First-principles data

| Compound | Symmetry | Case | lab value | Functional | Remark | Result |
|---|---|---|---|---|---|---|
| Nb2SeS3Br4 | Cm | sheet, 3 layers | - | rVV10 | - | electron affinity 4.34 eV |
| N-phase sodium metaniobate | - | - | volume = 11.93 Å³/atom (84 K, diffraction) | PBEsol | - | volume 12.0 Å³ per atom |
| SnSb2S2Te2 | R-3m | neutral Sb vacancy, 28-atom cell | - | r2SCAN | - | mean outward shift of the defect site's first shell of neighbours -0.265 Å; largest shift of a host atom 0.505 Å |
| Sb4Se3Te3 | Pm, #6 | two-dimensional crystal, 3-layer slab | - | HSE06 | doubtful | ionization energy 5.42 eV |